Computed values

Y4CoPt [C2/c]; r²SCAN; magnetization M 0.00 μ_B/atom
BaHgSiSe4 [Ama2]; r2SCAN+rVV10; cell volume per atom 29.2 Å^3/atom
ScY3 [Imm2, orthorhombic]; r²SCAN; average Sc Bader charge -0.36 e
WGd6O12 [R-3, rhombohedral]; r2SCAN shifted to the HSE06 gap; direct optical absorption onset E_onset at 1 μm⁻¹ 4.47 eV; calculated E_onset − E_g 0.07 eV; direct optical absorption onset E_onset at 10 μm⁻¹ 5.03 eV; direct-transition absorption coefficient α(589 nm) 0.00 per μm; ideal solar conversion efficiency of a 0.5 micron thick PV cell without phonon-assisted absorption 0.0 %
Y5Ge4 [Cmce, orthorhombic]; r²SCAN; unscreened free-carrier plasma energy ħω_p 2.19 eV; lowest bare plasma energy over all polarisations 0.72 eV; lowest bulk plasmon energy 14.85 eV; solar-weighted absorptance of an optically thick sample 53 %; visible transmittance T_vis at a film thickness of 10 nm 32 %; hyperbolic window width 0.00 eV
Zn4TaZr [F-43m, cubic]; r²SCAN; ε″ (interband, 0.5 eV) 69; ε″ (interband, 0.75 eV) 46; ε″ (interband, 1 eV) 46; ε″ (interband, 1.25 eV) 30; ε″ (interband, 1.5 eV) 30; ε″ (interband, 2 eV) 17
Au2CaGeS4 [I222, orthorhombic]; r2SCAN+rVV10 shifted to the HSE06 gap; long-wavelength refractive index 2.53; high-frequency relative permittivity 6.42; n(589 nm) 2.72; birefringence Δn at long wavelengths 0.136; birefringence at a wavelength of 589 nm 0.101; direct optical absorption onset E_onset at 1 μm⁻¹ 2.72 eV
Sn3Pt5Ba [Cmcm, orthorhombic]; r²SCAN; minimum platinum–tin bond distance d_min 2.58 angstrom; minimum barium–platinum bond distance d_min 3.67 angstrom
BiPdCa [Pnma, orthorhombic]; r²SCAN; cell volume per atom 24.2 Å^3/atom
Sr4AuIn [Pnma]; r²SCAN; DOS(E_F) 0.67 per eV per atom
PtLa8Se4S3 [R-3m, rhombohedral]; r2SCAN+rVV10; CIELAB lightness L* 54; a* coordinate in CIELAB color space 23; b* 10; CIELAB chroma 25
AgTlSbTe3 [P21/m, monoclinic]; r2SCAN+rVV10; average Tl Bader charge 0.46 e; average Ag Bader charge 0.10 e; average Sb Bader charge 0.66 e; average Te Bader charge -0.41 e
Ga2NbHf [Amm2, orthorhombic]; r²SCAN; ω_p 4.14 eV; rms Fermi velocity ⟨v_F²⟩^(1/2) 4.82 ×10⁵ m/s; interconnect figure of merit ρλ 14.3 ×10⁻¹⁶ Ω m²; lowest plasma frequency ω_p 3.81 eV; maximum plasma energy ħω_p 4.62 eV; figure of merit ρλ along the optimal transport axis 11.8 ×10⁻¹⁶ Ω m²
CoSbF5 [C2/c, monoclinic]; r2SCAN+U; minimum cobalt–fluorine bond distance d_min 1.97 angstrom; minimum antimony–fluorine bond distance d_min 1.97 angstrom
Nb2Cr4Zn3C3 [C2/c]; r²SCAN; average Nb Bader charge 1.38 e; average Cr Bader charge 0.89 e; average Zn Bader charge -0.45 e; average C Bader charge -1.66 e
Ga2Ca6N [Fm-3m, cubic]; r²SCAN; ε″ (interband, 0.5 eV) 11; ε″ (interband, 0.75 eV) 3.8; ε″ (interband, 1 eV) 2.2; ε″ (interband, 1.25 eV) 2.8; ε″ (interband, 1.5 eV) 6.8; ε″ (interband, 2 eV) 15
ZnIrRuHf [F-43m, cubic]; r²SCAN; Hf 5d contribution to N(E_F) in states per eV per Hf atom 0.57; Ru 4d contribution to N(E_F) in states per eV per Ru atom 0.96; Ir 5d contribution to N(E_F) in states per eV per Ir atom 0.47; Zn 3d contribution to N(E_F) in states per eV per Zn atom 0.022
Ta3Mg5N8 [R-3m, rhombohedral]; r²SCAN; DOS(E_F) 0.16 per eV per atom
KClO3 phase II; r²SCAN; energy spacing of the two uppermost valence bands 0.37 eV
NbGaSr2O6 [C2/m, monoclinic]; HSE; calculated bandgap 4.96 eV [experiment: NbGaSr2O6 (I4/m): band gap 3.8 eV (powder, diffuse reflectance)]
PbCuDy [P63/mmc, hexagonal]; r²SCAN; minimum copper–lead bond distance d_min 2.63 angstrom; minimum dysprosium–copper bond distance d_min 3.22 angstrom
GaSc4C2Sb [P-6m2, hexagonal]; r²SCAN; average Sc Bader charge 1.65 e; average Ga Bader charge -1.21 e; average C Bader charge -2.22 e; average Sb Bader charge -0.97 e
InMn3Tl4F12 [Im-3m, cubic]; r2SCAN+U; magnitude of the Mn spin magnetic moment with spin-orbit coupling 4.19 μ_B
GaIn2Ca [I4/mmm, tetragonal]; r²SCAN; Ca 3d contribution to N(E_F) in states per eV per Ca atom 0.35; In 5s contribution to N(E_F) in states per eV per In atom 0.11; In 5p contribution to N(E_F) in states per eV per In atom 0.37; Ga 4s contribution to N(E_F) in states per eV per Ga atom 0.14; Ga 4p contribution to N(E_F) in states per eV per Ga atom 0.34
Sn2In6Mg3 [P1, triclinic]; r²SCAN; calculated bandgap 0.00 eV
IrTiCa [P4/nmm, tetragonal]; r²SCAN; magnetization M 0.08 μ_B/atom
IrNiScSi3 [I4/mmm, tetragonal]; r²SCAN; bulk modulus K 169 GPa
Al8ScLa3 [R3m, rhombohedral]; r²SCAN; average La Bader charge 1.06 e; average Sc Bader charge 1.37 e; average Al Bader charge -0.57 e
SnY3Se2 [Immm, orthorhombic]; r2SCAN+rVV10; centre of gravity of the occupied Se 4p states with respect to the Fermi energy -4.86 eV
Y2GeSe4 [Fd-3m]; HSE; calculated smallest direct gap 1.65 eV; calculated band gap with SOC 1.59 eV
Ni12Mg2P7 [P-6, hexagonal]; r²SCAN; unscreened free-carrier plasma energy ħω_p 2.78 eV; lowest bare plasma energy over all polarisations 2.39 eV; lowest bulk plasmon energy 19.98 eV; −ε′/ε″ (633 nm) 0.15; solar-weighted absorptance of an optically thick sample 43 %; visible transmittance T_vis at a film thickness of 10 nm 32 %
MnPO4F [P21/c, monoclinic]; r2SCAN+U; electron effective mass along b 1.4 mₑ; electron effective mass at 6° from the normal to the ab plane 6.6 mₑ; electron effective mass in a direction tilted 6 degrees from the a axis 17 mₑ